Computed values

With DFT (PBEsol), we obtain for BeCo$_3$Si$_4$ (I-4m2, tetragonal) a volume of 12 Å³ per atom.
With DFT (r2SCAN), we obtain for Mg2Ir3Si (P63/mmc) a volume of 15 Å³ per atom.
With DFT (r2SCAN), we obtain for barium metatantalate (Fm-3m, cubic) a volume of 14 Å³ per atom.
Calculations on IrTe5 (P-3m1) with vdW-DF-cx yield a volume of 28 Å³ per atom.
Calculations on VCr$_3$O$_6$ (R-3, rhombohedral) with r2SCAN+U+rVV10 yield a volume of 10 Å³ per atom.
Calculations on Os$_4$Pr$_3$Ge$_{13}$ (Pm-3n, cubic) with DFT (r2SCAN) yield a volume of 19 Å³ per atom.
Calculations on AlH$_2$SBr$_3$ (P2$_1$, monoclinic) with r2SCAN+rVV10 yield a volume of 24 Å³ per atom.
Calculations on Zn$_2$CdAs$_2$ (I4$_1$/acd, tetragonal) with r2SCAN+rVV10 yield a volume of 22 Å³ per atom.
Calculations on Au$_8$ZnHg$_3$O$_{16}$ (P-4, tetragonal) with r2SCAN+rVV10 yield a volume of 13 Å³ per atom.
Calculations on Ba4InO (Cmcm) with r2SCAN+rVV10 yield a volume of 36 Å³ per atom.
Calculations on AlZnLiP$_2$ (I2$_1$2$_1$2$_1$, orthorhombic) with r2SCANh yield a volume of 17 Å³ per atom.
Calculations on SiAs (R3m) with r2SCAN+rVV10 yield a volume of 23 Å³ per atom.
Calculations on Al$_3$AgSb$_2$Te$_2$ (Pmc2$_1$, orthorhombic) with r2SCAN+rVV10 yield a volume of 30 Å³ per atom.
With DFT (r2SCAN), we obtain for RuTcTi$_2$ (Fm-3m, cubic) a volume of 15 Å³ per atom.
With DFT (PBEsol), we obtain for ZrAl3C3 (P63/mmc) a volume of 12 Å³ per atom.
With r2SCAN+rVV10, we obtain for Sn$_4$Sr$_3$S$_5$ (R-3m, rhombohedral) a volume of 31 Å³ per atom.
With DFT (r2SCAN), we obtain for IrCaP (P2$_1$3, cubic) a volume of 20 Å³ per atom.
Calculations on Fr$_4$SeCl$_2$ (Cmmm, orthorhombic) with r2SCAN+rVV10 yield a volume of 50 Å³ per atom.
Calculations on FeAl (P4/mmm) with DFT (r2SCAN) yield a volume of 13 Å³ per atom. In experiments on FeAl (Pm-3m), the volume is 12.32 Å³/atom (diffraction).
With r2SCAN+U, we obtain for Pt$_2$FeAgO$_6$ (C2/m, monoclinic) a volume of 14 Å³ per atom.
Calculations on Ni$_2$Ge$_3$O$_8$ (C2/m, monoclinic) with r2SCAN+U yield a volume of 10 Å³ per atom.
Calculations on ZnCd$_2$Hg$_3$P$_{12}$ (C222$_1$, orthorhombic) with r2SCAN+rVV10 yield a volume of 21 Å³ per atom.
Calculations on PdLiH$_3$ (Pm-3m, cubic) with DFT (PBEsol) yield a volume of 8 Å³ per atom.
With DFT (r2SCAN), we obtain for RhLaSi (P2$_1$3, cubic) a volume of 22 Å³ per atom.
With r2SCAN+rVV10, we obtain for GeSb2 (P-3m1) a volume of 25 Å³ per atom.
Calculations on Cu$_3$AgNa$_2$O$_6$ (C2/m, monoclinic) with r2SCAN+U yield a volume of 12 Å³ per atom.
Calculations on beryllium orthovanadate (C2, monoclinic) with DFT (r2SCAN) yield a volume of 10 Å³ per atom.
Calculations on Ca (I4/mmm) with DFT (r2SCAN) yield a volume of 43 Å³ per atom. As measured, Ca (Fm-3m) has a volume of 43.34 Å³/atom (diffraction).
Calculations on BaKSb (F-43m, cubic) with DFT (r2SCAN) yield a volume of 47 Å³ per atom.
Calculations on Bi$_4$Tl$_{15}$K (P4/mmm, tetragonal) with r2SCAN+rVV10 yield a volume of 30 Å³ per atom.
Calculations on SmHgMo2O8 (P-1) with r2SCAN+rVV10 yield a volume of 16 Å³ per atom.
Calculations on InIrS3 (I41/amd) with r2SCAN+rVV10 yield a volume of 21 Å³ per atom.